We ran r²SCAN on a (100) film of Pd2Au6Al (about 14 Å thick (on the ordered crystal's own axes), with Ag for the outermost Au) and found that its density of states within about 0.2 eV of the Fermi level is 0.314 states/eV per atom.
We ran EV93 on a nanosheet of Mg2VI6 (C2/m, no. 12) (2 layers) and found that its largest spin moment on one atom is 2.639 μB.
We ran TPSS on RuRh2Al3 (P4/mmm, no. 123) and found that its density of states within about 0.4 eV of the Fermi level is 0.297 states/eV per atom.
We ran HISS on a neutral Ti-on-Ru antisite (next to 3 Ta and 5 Ti) in Ti4TaRu3Cu2 (Cm) (30-atom cell) and found that its density of states within about 0.4 eV of the Fermi level is 0.550 states/eV per atom.
When a neutral Sc vacancy (site 4 of 5) in YSc5InN7 (Cm, no. 8) (28-atom cell) is calculated with HSE06 (remark: doubtful: the moment doesn't fit the electron count, so bands are partly filled on this k-mesh), the calculated widest gap near the Fermi level is 1.293 eV, the calculated gap between filled and empty levels is 0.000 eV, the net spin moment of the cell is 2.666 μB and the largest spin moment on one atom is 0.619 μB.
When the (11-20) surface of Ba4SSe3 (R-3m) (11.5 Å film) is calculated with HSE06, the mean distance to the nearest neighbour is 3.171 Å, the distance between the film's outermost nuclei is 9.274 Å and the shortest distance between two atoms is 3.064 Å.
We ran r2SCAN+D3(BJ) on a neutral Se vacancy (next to 1 Ag and 3 Cd) in AgCd2GaSe4 (Cm, no. 8) (32-atom cell, from the pure elements) and found that its defect formation energy is 1.96 eV.
We ran r²SCAN on the (100) surface of CaAuZn3 (I4mm) (6.1 Å film) (remark: doubtful) and found that its density of states within about 0.2 eV of the Fermi level is 0.429 states/eV per atom.
In experiments on InSe (P-6m2), the band gap is 1.31 eV (4 K, near-band-edge photoluminescence peak). We ran HSE06@PBE on ε-InSe and found that its calculated band gap is 1.02 eV.
When a Li-for-Na substitution (site 2 of 2) in Na2CaSnBr6 (R3, no. 146) (1 in 6) is calculated with r²SCAN, the substitution energy is 0.20 eV.
We ran HSE03 on the (11-20) MgSn4Te5 surface (R-3m, no. 166) (8.8 Å film) and found that its electron affinity is 3.77 eV.
We ran HSE06 on a Si-for-Ge substitution in K2MgGeS4 (C2, no. 5) (1 in 4) and found that its calculated widest gap near the Fermi level is 4.184 eV and its calculated gap between filled and empty levels is 4.184 eV.
When CuAgSb2S4 (Pmn21, no. 31) is calculated with PET-MAD-S 1.6 (machine-learned potential), the volume is 22.4 Å³/atom.
We ran LDA on a neutral Hg vacancy in RhHg2 (P4/mmm, no. 123) (24-atom cell) and found that its density of states within about 0.4 eV of the Fermi level is 0.517 states/eV per atom.
We ran HSE12s on Hf substituting for Nb (6-fold site) in Nb3Si2 (P4/mbm) (1 in 18) and found that its density of states within about 0.4 eV of the Fermi level is 0.432 states/eV per atom.
We ran r2SCAN+D3(BJ)-ATM on the (100) Zn2AlNO2 surface (Cmc21, no. 36) (14.2 Å film) and found that its electron affinity is 3.40 eV.
We ran r²SCAN on the (001) TaMoB surface (Cmcm, no. 63) (6.3 Å film) and found that its surface energy is 3.57 J/m2.
We ran PBEsol on a Ge-for-O substitution (site 1 of 3) in Ta2O5 (Pmmn, no. 59) (10% Ge) and found that its largest spin moment on one atom is 0.000 μB.
When Mg8PSe7 (Imma) (middle pair) is calculated with SCAN+rVV10 (remark: doubtful: it includes the strain energy of another functional's geometry), the interaction energy of the pair (negative for attraction) is -0.040 eV.
When ScCo4Sb2 (P42/mnm, no. 136) is calculated with BEEF-vdW (remark: doubtful: it includes the strain energy of another functional's geometry), the energy of formation is -0.15 eV/atom.
We ran PBEsol on a neutral Si-on-Ni antisite in SrNi2Si2N (I4/mmm, no. 139) (30-atom cell, from the pure elements) and found that its defect formation energy is 1.14 eV.
We ran r2SCAN+SOC on the (110) surface of Pt4Cu (I4/m) (12.9 Å film) and found that its work function is 5.35 eV.
In experiments on bulk YCuOSe (tetragonal, P4/nmm), the optical gap is 2.58 eV (powder, direct, diffuse reflection). When the (100) YCuOSe surface (P4/nmm, no. 129) (3.8 Å film) is calculated with HSE06, the calculated band gap is 1.99 eV.
We ran r²SCAN on an As-for-N substitution in WC-type WN (1 in 18) and found that its density of states within about 0.4 eV of the Fermi level is 0.461 states/eV per atom.
We ran HSE06 on a Tl-for-In substitution in K2NaInBr4 (P2/m, no. 10) (1 in 4) and found that its lattice constant a is 7.962 Å, its lattice constant b is 4.618 Å, its lattice constant c is 8.065 Å, its mean distance from the doped site to its 6 nearest neighbours is 3.307 Å and its change in volume per atom is 0.163 %.
We ran PBEsol on the (10-10) surface of Ca6NiSb2 (P-62m) (7.1 Å film) and found that its surface energy is 0.65 J/m2.
We ran PBEsol on P substituting for S in ZnGa2S4 (P-42m) (1 in 16) and found that its substitution energy is 2.03 eV.
When a Cd-for-Ga substitution (site 4 of 4) in InGa4Al3As8 (Pm, no. 6) (1 in 16) is calculated with r²SCAN, the lattice constant a is 7.031 Å, the lattice constant b is 4.048 Å, the lattice constant c is 13.47 Å, the mean distance from the doped site to its 4 nearest neighbours is 2.608 Å and the change in volume per atom is 0.574 %.
When Sr6Ru3O14 (P3, no. 143) is calculated with r2SCAN+D3(BJ) (remark: not the ground state), the density of states within about 0.4 eV of the Fermi level is 0.234 states/eV per atom, the spin polarisation near the Fermi level is -96.79 % and the largest spin moment on one atom is 1.736 μB.
When a vanadium-for-Sn substitution in chalcopyrite ZnSnP2 (I-42d, no. 122) (1 in 8) is calculated with r²SCAN, the substitution energy is 0.31 eV.
When ScMnGe (P-62m, no. 189) is calculated with PBEsol, the volume is 15.8 Å³/atom.
We ran r²SCAN on Bi substituting for S in Mg2AgInS4 (I-42m) (12.5% Bi) and found that its net spin moment of the cell is 1 μB and its largest spin moment on one atom is 0.311 μB.